Simulation summary

antiperovskite InTi<sub>3</sub>N (+4.5% [001] uniaxial strain) was studied in DFT (LDA), where its average volume per atom equals 14 Å^3/atom.

Within PET-OMat-S (machine-learned potential), monoclinic SnCaTe<sub>2</sub> [C2/m, no. 12] is found to have an average volume per atom of 33 Å^3/atom.

monoclinic HfK<sub>2</sub>Cl<sub>2</sub>I<sub>4</sub> [C2/m, no. 12] (+2.4% [001] uniaxial strain) was studied in SevenNet-0 (machine-learned potential), where its average volume per atom equals 40 Å^3/atom.

Within DFT-PBEsol, tetragonal ordered Mg<sub>0.4</sub>Zn<sub>0.6</sub>Te [I-4m2, no. 119] is found to have an average volume per atom of 30 Å^3/atom.

Within DFT-HSE06, L12 Fe<sub>3</sub>Ge is found to have an average volume per atom of 13 Å^3/atom. Experimentally, Fe3Ge (P63/mmc) has a volume of 12.21 Å³/atom (diffraction).

tetragonal CdBe<sub>4</sub>Te<sub>5</sub> [I-4m2, no. 119] (-0.8% [001] uniaxial strain) was studied in DFT-HSE06, where its average volume per atom equals 25 Å^3/atom.

orthorhombic iron monoboride [Cmcm, no. 63] ((001)-plane biaxial strain: -1.2%) was studied in MACE-MPA-0 (machine-learned potential), where its average volume per atom equals 8 Å^3/atom. Experiment gives unstrained FeB (Pnma) a volume of 8.23 Å³/atom (300 K, diffraction).

HfTe2Se [P21/m] was studied in DFT (LDA), where its average volume per atom equals 25 Å^3/atom.

Within DFT-PBEsol, tetragonal Al<sub>2</sub>Ga<sub>2</sub>In<sub>3</sub>Sb<sub>7</sub> [I-4m2, no. 119] is found to have an average volume per atom of 31 Å^3/atom.

orthorhombic Pt<sub>2</sub>CsFr<sub>3</sub>H<sub>4</sub> [Amm2, no. 38] ((100)-plane biaxial strain: -1.5%) was studied in r2SCAN+SOC, where its average volume per atom equals 27 Å^3/atom.

Within DFT (LDA), rhombohedral Al<sub>7</sub>P<sub>2</sub>As<sub>3</sub>Sb<sub>2</sub> [R3m, no. 160] is found to have an average volume per atom of 23 Å^3/atom.

tetragonal ordered Mg<sub>0.5</sub>Zn<sub>0.5</sub>Au [P4/mmm, no. 123] was studied in r2SCAN+SOC, where its average volume per atom equals 16 Å^3/atom.